Simulation summary

Calculations on Sn2Ge5C (P3m1) with PBE yield a density of states N(E) averaged over approximately EF ± 0.2 eV of 0.088 states/eV per atom, an arithmetic mean of the Voigt and Reuss shear moduli of 37.87 GPa, a Young's modulus E in the Hill approximation of 93.34 GPa, a stiffness matrix element C11 of 108.5 GPa, a stiffness matrix element C12 of 35.34 GPa and a stiffness matrix element C13 of 22.86 GPa. With PBE, we obtain for tetragonal ordered W₀.₈₇₅Mo₀.₁₂₅ (P-4m2) (+1.6% uniaxial strain along [001], other dimensions held) a density of states N(E) averaged over approximately EF ± 0.2 eV of 0.329 states/eV per atom, a strain energy per atom of 7.166 meV atom⁻¹ and a uniaxial stress (tension positive) of 8.805 GPa. Calculations on RuRhGa2 (Fm-3m) with PBEsol yield a density of states N(E) averaged over approximately EF ± 0.2 eV of 0.283 states/eV per atom, an average Fermi velocity of 7.723 10⁵ m/s, an arithmetic mean of the Voigt and Reuss shear moduli of 105.8 GPa, a Young's modulus E in the Hill approximation of 274.1 GPa, a stiffness matrix element C11 of 362.9 GPa and a stiffness matrix element C12 of 152.8 GPa. In experiments on Pt (Fm-3m), the melting point is 2042 K (CRC Handbook value). With r2SCAN, we obtain for Pt (Fm-3m) a density of states N(E) averaged over approximately EF ± 0.2 eV of 1.754 states/eV per atom, an average Fermi velocity of 4.269 10⁵ m/s and a melting point of 1581 K. Calculations on hcp Cu (P63/mmc) (+0.8% biaxial strain in the (0001) plane) with LDA (VWN) yield a density of states N(E) averaged over approximately EF ± 0.2 eV of 0.321 states/eV per atom and an average Fermi velocity of 10.01 10⁵ m/s. With PBE+D3(BJ), we obtain for hexagonal NbWS₄ (P-6m2) (+0.5% biaxial strain in the (0001) plane) a density of states N(E) averaged over approximately EF ± 0.2 eV of 0.428 states/eV per atom, a strain energy per atom of 0.744 meV atom⁻¹ and a mean in-plane normal stress in the tension-positive convention of 1.335 GPa. With RPBE, we obtain for hcp Cr (P63/mmc) a density of states N(E) averaged over approximately EF ± 0.2 eV of 1.601 states/eV per atom, an average Fermi velocity of 3.112 10⁵ m/s and an energy relative to bcc of 397.7 meV atom⁻¹. With PBE, we obtain for hexagonal TlNbGe₂ (P6₃mc) a density of states N(E) averaged over approximately EF ± 0.2 eV of 0.484 states/eV per atom. Calculations on KInOSe (Pmm2) with LDA yield a density of states N(E) averaged over approximately EF ± 0.2 eV of 0.179 states/eV per atom and an average Fermi velocity of 3.381 10⁵ m/s. With PBEsol, we obtain for cubic MnFe₃ (Pm-3m) (remark: doubtful) a density of states N(E) averaged over approximately EF ± 0.2 eV of 0.942 states/eV per atom, an average Fermi velocity of 3.023 10⁵ m/s, a spin polarization near EF of -34.57 % and a maximum local spin moment of 2.224 Bohr magnetons. Calculations on a two-dimensional structure of MoZrTaTe₆ with PBE yield a density of states N(E) averaged over approximately EF ± 0.2 eV of 0.598 states/eV per atom, a spin polarization near EF of -20.67 % and a maximum local spin moment of 0.319 Bohr magnetons. With PW91, we obtain for Ga (Cmce) (-1.6% uniaxial strain along [010]) a density of states N(E) averaged over approximately EF ± 0.2 eV of 0.220 states/eV per atom.